Calculations on MgYAg<sub>2</sub> (P4/mmm) with r2SCAN yield a formation energy of -0.25 eV per atom. With PBEsol, we obtain for PbCr<sub>2</sub>O<sub>5</sub> (P2<sub>1</sub>/m) (remark: not the ground state) a mean distance between the lead site and the 8 closest atoms of 2.657 angstrom. With r²SCAN+D3(BJ), we obtain for C<sub>18</sub>H<sub>22</sub>Al<sub>2</sub>O<sub>4</sub>Se<sub>2</sub> (P-1) (at 2 GPa) a calculated VBM–CBM gap of 3.66 eV. Calculations on GdMn<sub>2</sub>Si<sub>2</sub> (I4/mmm) (-0.8% biaxial strain in the (001) plane) with PBEsol+DMFT yield a largest long-lived d-shell local moment in the paramagnetic state of 1.814 μB and a max. instantaneous d moment of 2.539 μB. With rSCAN, we obtain for C22H8NiO6S12 (P21/c) (at 3 GPa) an effective mass of electrons of 1.90 m_e. Calculations on CuWO3F2 (P21/m) with PBEsol+U yield a net spin moment of 0.14 μB per atom. With PBEsol, we obtain for Mn<sub>2</sub>Li<sub>5</sub>Ga (Pbam) (remark: doubtful: the cells may differ in a second way, such as a distortion that only some of them made, so their differences needn't come from the stated change) a density of states within about 0.4 eV of the Fermi energy of 0.615 states/eV per atom and a largest single-site spin moment (m<sub>max</sub>) of 3.517 μB. Calculations on Cd2Zn5Te7 (R3m) (-0.5% biaxial strain in the (0001) plane) with HSE06 yield a calculated VBM–CBM gap of 1.78 eV. With PBEsol, we obtain for Sr<sub>3</sub>NbN<sub>3</sub> (Cmcm) a Hill shear modulus of 38.15 GPa, an isotropic Young's modulus in the Voigt–Reuss–Hill (VRH) scheme of 97.55 GPa, a ν<sub>VRH</sub> of 0.279, a polycrystalline longitudinal elastic wave velocity v<sub>l</sub> of 5.085 km/s and a polycrystalline shear wave velocity of 2.817 km/s. With mBEEF, we obtain for Ti<sub>2</sub>S<sub>2</sub>SeTe (Cm) (at 1 GPa) a density of states within about 0.2 eV of the Fermi energy of 0.272 states/eV per atom. Calculations on Co3Ni (R-3m) (+3% biaxial strain in the (0001) plane) with OFR2 yield a density of states within about 0.2 eV of the Fermi energy of 1.102 states/eV per atom, a ⟨v<sub>F</sub>⟩ of 2.950 10⁵ m/s, a spin polarization near E<sub>F</sub> of -73.26 % and a largest single-site spin moment (m<sub>max</sub>) of 1.729 μB. Calculations on Yb<sub>6</sub>O<sub>6</sub>SeS<sub>2</sub> (P-31m) with r²SCAN-L yield a V/N of 15.6 Å³ per atom. With TASK, we obtain for HgAlSbS (R3m) a direction-averaged hole mass m<sub>h</sub> (harmonic mean) of 0.225 m_e. With r²SCAN+rVV10, we obtain for NbCu<sub>2</sub>CoAl<sub>2</sub> (Pmma) a V/N of 12.9 Å³ per atom. With MS1, we obtain for Cu<sub>2</sub>HgSnS<sub>4</sub> (I-42m) (at 8 GPa) a V/N of 19.6 Å³ per atom. Calculations on In3GaAs2Sb2 (Fmm2) (-0.75% biaxial strain in the (001) plane) with PBEsol yield a maximum first-shell bond length around indium of 2.778 angstrom and a strain along the (001) plane normal of 0.796 %. Calculations on Sr3Cd2SnGe (C2/c) with PET-OMat-S (machine-learned potential) yield a V/N of 32.5 Å³ per atom. Calculations on Co2Pt3Ni2 (Cm) with vdW-DF-C09 yield a density of states within about 0.2 eV of the Fermi energy of 1.271 states/eV per atom, a spin polarization near E<sub>F</sub> of -57.63 % and a largest single-site spin moment (m<sub>max</sub>) of 1.836 μB. Calculations on Ge3C (Imm2) with LDA yield a density of states within about 0.2 eV of the Fermi energy of 0.087 states/eV per atom. Calculations on B20 CrGe (P2<sub>1</sub>3) (-1.5% uniaxial strain along [111]) with SevenNet-l3i5 (machine-learned potential) yield a V/N of 13.5 Å³ per atom. Calculations on C<sub>4</sub>H<sub>6</sub>N<sub>6</sub>O<sub>3</sub> (C2/c) with HSE06+D3 yield a V/N of 9.7 Å³ per atom. Experiment gives it a volume of 9.76 Å³/atom (100 K, diffraction). Calculations on Mg<sub>5</sub>AgIn (P4/mmm) with PBEsol yield a frequency of the lowest Γ-point optical mode (negative values denote imaginary frequencies) of 87.33 cm⁻¹. With PBEsol+D3, we obtain for GaAlNSb (P3m1) a density of states within about 0.2 eV of the Fermi energy of 0.322 states/eV per atom and a ⟨v<sub>F</sub>⟩ of 5.153 10⁵ m/s. Calculations on Cs<sub>2</sub>TeCl<sub>4</sub>Br<sub>2</sub> (I4/mmm) with PET-OMAD-S (machine-learned potential) yield a frequency of the lowest Γ-point optical mode (negative values denote imaginary frequencies) of 27.15 cm⁻¹. With r2SCAN, we obtain for K2PbCl4 (C2/m) an effective mass of electrons of 0.79 m_e. With optB88-vdW, we obtain for GePb<sub>5</sub>C<sub>5</sub>Sn (Pmm2) (remark: doubtful: it includes the strain energy of another functional's geometry) a formation energy of 1.22 eV per atom. Calculations on ZrZnPbAl (Pmmm) with LDA yield a bulk modulus K of 98 GPa. With PET-OMAD-S (machine-learned potential), we obtain for Pb<sub>5</sub>Ge<sub>6</sub>C (Pm) (remark: doubtful: it relaxed to a cell whose proportions differ from the given one's by over 8%) a frequency of the lowest Γ-point optical mode (negative values denote imaginary frequencies) of 19.48 cm⁻¹. Calculations on Mg2SSe (C2/c) with PBEsol yield a formation energy of -1.37 eV per atom. Calculations on Nb<sub>5</sub>CuAl<sub>4</sub> (P4/mmm) (-0.8% biaxial strain in the (110) plane) with PET-OMat-S (machine-learned potential) yield a V/N of 16.6 Å³ per atom. Calculations on K<sub>2</sub>NaHfOF<sub>5</sub> (I4mm) with SCAN yield a calculated lowest direct band-gap energy E<sub>dir</sub> of 5.397 eV. Calculations on Pb2SnO4 (Pnma) with SCAN+rVV10 yield a calculated VBM–CBM gap of 2.45 eV.